Computed values

- RbY2CuS4 [Cmcm], on the lattice of KY2CuS4: DFT (PBE) calculated direct gap E_g,dir 1.048 eV
- AlN, +1.6% biaxial strain in the (11-20) plane: PBE+D3 average volume per atom 10.8 Å³/atom; vs observed: unstrained AlN (P63mc): volume = 10.43 Å³/atom (diffraction)